First-principles data

crystal, space group, case, method, remark, result, experimental value
Hf1 Si2 Zr1, P21/m, "+1% biaxial strain in the (001) plane, other dimensions held", CHGNet 0.3.0 (machine-learned potential), -, "energy relative to the unstrained cell 2.596 meV/atom; mean in-plane stress, positive in tension 2.335 GPa", -
akimotoite (magnesium metasilicate), -, "+3% biaxial strain in the (0001) plane, other dimensions held", rigid-ion Morse (force field), -, lowest optical phonon at the zone centre (negative if imaginary) 169.7 cm⁻¹, -
B2PSb, R3m, at 8 GPa, r2SCAN+D3(BJ), -, volume 13.9 Å³ per atom, -
LaCrO3, Pnma, spins alternating (110) planes, HSE06, -, magnetic moment 0.00 μB per atom, -
PbPTe3, -, sheet, PBEsol, -, calculated band gap 1.02 eV, -
Ca2 Hg3 Si1, R-3m, -, PET-OMAD-S (machine-learned potential), -, formation energy -0.34 eV per atom, -
SnZn2O3, Cmc21, -, HSE06@PBE, -, calculated band gap 2.70 eV, -
rhodium dioxide, Fm-3m, -, LDA, -, formation energy -0.84 eV per atom, "RhO2 (P42/mnm): formation enthalpy -244.9 kJ/mol (powder, 298.15 K, solid-state EMF cell)"
Al1 B3 N4, Imm2, at 6 GPa, GLLB-SC, -, electron effective mass 0.67 electron masses, -
rock-salt scandium nitride, -, -, WC, -, bulk modulus 212 GPa, "bulk modulus 221 GPa (powder, synchrotron XRD in a diamond anvil cell to 53.9 GPa)"
Cl1 Pb1 Sb1 Sn1, R3m, -, PBEsol, -, lowest optical phonon at the zone centre (negative if imaginary) 58.24 cm⁻¹, -
Ga1 In2 O6 Y1, R3, -, PBE, -, volume 12.7 Å³ per atom, -
AuFe, R-3m, on the lattice of NiFe, PBEsol, -, magnetic moment 1.10 μB per atom, -
MgZnO2, Cm, +1% biaxial strain in the (010) plane, PBEsol, -, lattice constant a 17.03 Å; lattice constant b 3.233 Å; lattice constant c 5.211 Å; density 4.226 g/cm³; mean distance to the nearest neighbour 1.974 Å; shortest distance from O to its first shell of neighbours 1.965 Å, -
NbWS4, Cm, -, rev-vdW-DF2, -, mean distance from the S site to its 3 nearest neighbours 2.443 Å, -
Al2 Ga1 N3, P-3m1, -, vdW-DF2, -, volume 9.5 Å³ per atom, -
Hf2 O8 Ti1 Zr1, I-42m, -, WC, -, formation energy -3.53 eV per atom, -
Hf2 Nb1 Sc1, Pmm2, -3% biaxial strain in the (001) plane, SevenNet-0 (machine-learned potential), doubtful: it relaxed to a cell whose proportions differ from the given one's by over 8%, volume 21.4 Å³ per atom, -
As2 B3 Ga2 N3, Cm, -, PET-MAD-S 1.6 (machine-learned potential), -, volume 11.0 Å³ per atom, -
Ge2 Hf1 Si2 V2 Zr1, Pmm2, -1.5% uniaxial strain along [001], PBEsol, -, "density of states within about 0.4 eV of the Fermi level 0.788 states/eV per atom; uniaxial stress, positive in tension -0.675 GPa", -
Mg1 O3 Zn2, P63mc, -, PBEsol, -, bulk modulus 136 GPa, -
Fe1 Mn1 Ni5 Pt1, Immm, +1% uniaxial strain along [001], PBEsol, -, "density of states within about 0.2 eV of the Fermi level 0.794 states/eV per atom; spin polarisation near the Fermi level -32.28 %; largest spin moment on one atom 3.242 μB; energy relative to the unstrained cell 0.613 meV/atom; uniaxial stress, positive in tension 1.892 GPa", -
V1 W2, Fmmm, -0.8% biaxial strain in the (001) plane, MACE-MPA-0 (machine-learned potential), -, "energy relative to the unstrained cell 3.162 meV/atom; mean in-plane stress, positive in tension -4.158 GPa", -
B12 Pb1 Sn1, P4/mmm, -, PBEsol, doubtful, hole mass (harmonic mean over directions) 0.405 m_e, -
Sc2PbSnO6, R3, +4.5% shear strain between [1-100] and [11-20], PBEsol, doubtful, hole mass (harmonic mean over directions) 2.125 m_e, -
LiAgC12, P6/mmm, -, r²SCAN, doubtful: it relaxed to a cell whose proportions differ from the given one's by over 8%, formation energy 0.04 eV per atom, -
Ni1 Te2 Zr6, P-62m, +1.2% biaxial strain in the (0001) plane, RPBE, -, volume 22.1 Å³ per atom, -
Hf1 Si4 W3, Pmm2, -, PET-OMAD-S (machine-learned potential), -, volume 15.3 Å³ per atom, -
As1 Cl1 Ta1, P63mc, -, LDA, -, calculated band gap 0.00 eV, -
Al6 Ni3 Pt1 Rh2, Pmm2, -, SevenNet-0 (machine-learned potential), doubtful: it relaxed to a cell whose proportions differ from the given one's by over 8%, shear modulus (Hill average) 26.77 GPa; Young's modulus (Hill average) 76.11 GPa, -
Ca1 Fe1 Mn1 P2, I-4m2, +1% biaxial strain in the (001) plane, r²SCAN, -, density of states within about 0.2 eV of the Fermi level 0.780 states/eV per atom, -
Ca2 Cl7 Na3, I4/mmm, -, MACE-MPA-0 (machine-learned potential), without LO-TO splitting, highest zone-center phonon 297 cm⁻¹, -